Computed values

ordered Mg₀.₂₅Zn₀.₇₅O (space group P4̄m2, tetragonal), Ni dopant on a Zn site (site 2 of 2), substituted fraction x = 1/12
functional: PBE
cell parameter a: 3.287 Å
lattice constant c: 9.105 Å
doped-site bond distance d_avg, averaged over the 4 nearest neighbours: 1.977 Å
relative variation of the volume per atom: -0.271 %

thallium indium diselenide (space group I4/mcm, tetragonal)
functional: LDA
cell parameter a: 7.842 Å
lattice constant c: 6.711 Å
crystallographic density D_x: 7.680 g cm⁻³
average nearest-neighbor distance: 2.780 Å
shortest interatomic contact: 2.595 Å
experiment: a = 8.064, c = 6.833 Å (diffraction), density 7.18 g/cm³ (tetragonal, single crystal, 293 K)

Cu₂SrSb₂ (space group Cmme, orthorhombic)
functional: r2SCAN
cell parameter a: 6.451 Å
length of lattice vector b: 6.471 Å
lattice constant c: 10.75 Å

ordered WSe₁.₂₅Te₀.₇₅ (space group P3m1, trigonal)
functional: PBE+D3(BJ)
cell parameter a: 3.360 Å
lattice constant c: 26.31 Å